Task: estimate the HSE06 hybrid DFT result for substitutional Ti on the vanadium site in Ca₂VO₃ [C2/m] (1 out of 8).
Answer: computed largest energy gap near the Fermi level 1.869 eV, computed HOMO-LUMO energy gap ΔE_HL 1.869 eV, total magnetic moment per cell 1 Bohr magnetons and maximum local spin moment 2.393 Bohr magnetons

Task: estimate the DD-r²SCANH result for substitutional Cr on the Sn site in 4H-stannic sulfide (1 out of 8).
Answer: computed largest energy gap near the Fermi level 1.064 eV and maximum local spin moment 3.105 Bohr magnetons
When undoped SnS2 (4-layer polytype, P63mc) is measured, the band gap is 2.22 eV (optical absorption).

Q: What does CAM-B3LYP give for Pb3O4 [P42/mbc]?
A: The computed largest energy gap near the Fermi level is 5.222 eV and the computed HOMO-LUMO energy gap ΔE_HL is 5.222 eV.
When Pb3O4 (P42/mbc) is measured, the band gap is 2.14 eV (red lead).

Task: estimate the DFT (PBEsol) result for substitutional Mg on the W site in WO₃ (tungstic oxide) [P4̄2₁m] (1 out of 8) (remark: doubtful: the cell isn't fully relaxed).
Answer: computed largest energy gap near the Fermi level 1.246 eV and computed HOMO-LUMO energy gap ΔE_HL 0.000 eV
In experiments on undoped WO3 (P21/c), the band gap is 2.72 eV.

Q: What does HSE06 hybrid DFT give for S substituting for Se (site 2 of 5) in a sheet of W2Mo3Se10 (1 in 20)?
A: The computed largest energy gap near the Fermi level is 1.993 eV and the computed HOMO-LUMO energy gap ΔE_HL is 1.993 eV.

Q: What does DFT (PBEsol) give for substitutional Cu on the Mg site in ordered Mg₀.₅Cd₀.₅S [P4̄m2] (1 out of 8)?
A: The computed largest energy gap near the Fermi level is 1.457 eV and the computed HOMO-LUMO energy gap ΔE_HL is 0.000 eV.

Task: estimate the DD-RSH-CAM result for Si substituting for O in pyrite-type SnO2 [Pa-3] (1 in 16) (remark: doubtful).
Answer: computed largest energy gap near the Fermi level 1.750 eV
When undoped SnO2 (P42/mnm) is measured, the band gap is 3.6 eV (300 K, optical).

Q: What does r2SCAN meta-GGA give for ordered Mg₀.₅Hg₀.₅SiAs₂ [I4̄]?
A: The computed largest energy gap near the Fermi level is 1.136 eV and the computed HOMO-LUMO energy gap ΔE_HL is 1.136 eV.

Q: What does PBE0 give for Cu2GaAlTe4 [I-42m]?
A: The computed largest energy gap near the Fermi level is 1.810 eV and the computed HOMO-LUMO energy gap ΔE_HL is 1.810 eV.
In experiments on Cu2GaAlTe4 (alloy, I-42d), the band gap is 1.65 eV (film, optical absorption).

Task: estimate the HSE06 hybrid DFT result for substitutional As on the Ge site in chalcopyrite magnesium germanium diphosphide (1 out of 8).
Answer: computed largest energy gap near the Fermi level 1.348 eV and computed HOMO-LUMO energy gap ΔE_HL 0.000 eV
Experimentally, undoped MgGeP2 (sphalerite, F-43m) has a band gap of 2.0 eV.

Q: What does HSE06 hybrid DFT give for substitutional Cr on the Si site in thortveitite-type scandium pyrosilicate (1 out of 8)?
A: The computed largest energy gap near the Fermi level is 3.986 eV, the computed HOMO-LUMO energy gap ΔE_HL is 3.986 eV and the total magnetic moment per cell is 2 Bohr magnetons.

Q: What does r²SCAN+D3(BJ)-ATM give for a neutral vacant Se site (site 6 of 6) in Mg₃CdZn₂Se₆ [Cm] (36-site supercell)?
A: The computed largest energy gap near the Fermi level is 2.206 eV and the computed HOMO-LUMO energy gap ΔE_HL is 2.206 eV.

Task: estimate the HSE06 hybrid DFT result for a neutral Pb vacancy (site 1 of 4) in Pb7STe6 [P-1] (28-atom cell).
Answer: computed largest energy gap near the Fermi level 1.138 eV and computed HOMO-LUMO energy gap ΔE_HL 0.000 eV

Q: What does HSE06 hybrid DFT give for the neutral Sn self-interstitial in Ba₂ZrSnO₆ [P4/mmm] (30-site supercell)?
A: The computed largest energy gap near the Fermi level is 3.247 eV and the computed HOMO-LUMO energy gap ΔE_HL is 3.247 eV.
Experimentally, undoped BaZr0.5Sn0.5O3 (alloy, Pm-3m) has a band gap of 4.2 eV (UV-vis diffuse reflectance at room temperature).

Q: What does WC give for a neutral Al-on-P antisite (site 3 of 3) in Ga6AlP3As4 [Imm2] (28-atom cell)?
A: The computed largest energy gap near the Fermi level is 0.521 eV and the computed HOMO-LUMO energy gap ΔE_HL is 0.000 eV.

Q: What does r²SCANh give for Ba2LuBiO6 [C2/m]?
A: The computed largest energy gap near the Fermi level is 3.306 eV and the computed HOMO-LUMO energy gap ΔE_HL is 3.306 eV.